Simulation summary

With PET-OMat-S+D3(BJ) (machine-learned potential), we obtain for tetragonal Al$_{3}$In$_{2}$N$_{5}$ (space group I$\bar{4}$m2) a volume of 12.3 Å³ per atom.
Calculations on tetragonal Ag$_{2}$AlBS$_{4}$ (space group I$\bar{4}$) (biaxially strained by +0.75% in the (001) plane) with PBEsol0 yield a calculated smallest direct gap of 3.963 eV.
Calculations on trigonal Bi$_{2}$CaO$_{6}$ (space group P$\bar{3}$1m) (biaxially strained by -0.5% in the (0001) plane) with MACE-MPA-0 (machine-learned potential) yield a lowest optical phonon at the zone centre (negative if imaginary) of 67.24 cm⁻¹.
With r²SCAN, we obtain for trigonal Cd$_{2}$Mg$_{2}$SSe$_{3}$ (space group P3m1) (biaxially strained by +1% in the (11$\bar{2}$0) plane) a lattice constant a of 4.258 Å, a lattice constant c of 13.86 Å, a density of 4.182 g/cm³, a mean distance to the nearest neighbour of 2.565 Å, a shortest distance from Cd to its first shell of neighbours of 2.575 Å and a longest distance from Cd to its first shell of neighbours of 2.670 Å.
With HSE, we obtain for Heusler AlCo$_{2}$Nb (space group Fm$\bar{3}$m) (biaxially strained by +0.8% in the (001) plane) (remark: without LO-TO splitting) a highest zone-center phonon of 315 cm⁻¹.
With r²SCAN, we obtain for tetragonal GePt$_{3}$Y (space group P4mm) a resistivity times mean free path, ρλ (along c) of 10.77 10⁻¹⁶ Ω m².
Calculations on tetragonal In$_{2}$Mg$_{6}$Sr (space group P4/mmm) with HSE yield a volume of 26.1 Å³ per atom.
With PET-MAD-S 1.6 (machine-learned potential), we obtain for stannite Cu2ZnGeSe4 (space group I-42m) (-2.4% uniaxial strain along [100]) a lowest optical phonon at the zone centre (negative if imaginary) of 61.98 cm⁻¹.
With PET-OMat-S (machine-learned potential), we obtain for cubic InMg$_{3}$Pt$_{2}$ (space group Pn$\bar{3}$m) a formation energy of -0.62 eV per atom.
With rSCAN, we obtain for tetragonal In$_{2}$SbTe (space group P4/mmm) a volume of 28.9 Å³ per atom.
Calculations on hexagonal CoPd$_{5}$ (space group P$\bar{6}$2m) with r²SCAN yield a density of states within about 0.2 eV of the Fermi level of 1.063 states/eV per atom, a spin polarisation near the Fermi level of -70.78 % and a largest spin moment on one atom of 2.422 μB.
Calculations on monoclinic Cd$_{3}$S$_{4}$SeZn$_{2}$ (space group Cm) with PET-MAD-S 1.6 (machine-learned potential) yield a formation energy of -0.87 eV per atom.
Calculations on trigonal C$_{2}$SiZr (space group P3m1) with HSE yield a calculated smallest direct gap of 1.474 eV.
Calculations on orthorhombic NbPt$_{2}$Rh$_{2}$TaZn$_{2}$ (space group C222) with r²SCAN yield a density of 13.97 g/cm³, a mean distance to the nearest neighbour of 2.733 Å, a lattice constant a of 5.634 Å, a lattice constant b of 7.496 Å, a lattice constant c of 5.632 Å and a mean distance from the Ta site to its 12 nearest neighbours of 2.761 Å.
With rMS-RPBEl, we obtain for cubic TeZn a calculated band gap of 1.34 eV. Measurements on it find a band gap of 2.26 eV.
With GGA-PBEsol, we obtain for triclinic Ca$_{2}$O$_{7}$V$_{2}$ (space group P$\bar{1}$) (uniaxial strain ε = +3% along [010]) a lowest optical phonon at the zone centre (negative if imaginary) of 69.92 cm⁻¹, a mean electronic relative permittivity of 4.030 and a long-wavelength refractive index (mean over directions) of 2.008.
Calculations on ZrTiPt (space group P4/nmm) with r²SCAN yield a density of 10.29 g/cm³, a mean distance to the nearest neighbour of 2.780 Å, a lattice constant a of 3.233 Å, a lattice constant c of 10.31 Å and a mean distance from the Pt site to its 13 nearest neighbours of 2.964 Å.
With PBEsol+D3, we obtain for monoclinic Cu$_{2}$HgIn$_{2}$S$_{2}$Se$_{3}$ (space group Cm) a formation energy of -0.44 eV per atom.
With DFT-LDA, we obtain for SrSnTe2 (space group Cm) (remark: doubtful: it includes the strain energy of another functional's geometry) a formation energy of -0.97 eV per atom.
With rVV10, we obtain for hexagonal Se$_{2}$Ta (space group P$\bar{6}$m2) (biaxially strained by -3% in the (0001) plane) a lowest optical phonon at the zone centre (negative if imaginary) of 13.73 cm⁻¹.
Calculations on tetragonal AuCaPt$_{2}$Y$_{2}$ (space group I4mm) with DFT-LDA yield a volume of 20.6 Å³ per atom.
With HISS, we obtain for rhombohedral I$_{6}$In$_{2}$RbY (space group R3) a calculated band gap of 3.05 eV.
With r²SCAN, we obtain for NiAs-type AsTi (pressure: 6 GPa) a volume of 16.9 Å³ per atom.
Calculations on orthorhombic CNTi$_{3}$V (space group Imm2) with HSE yield a calculated band gap of 0.00 eV.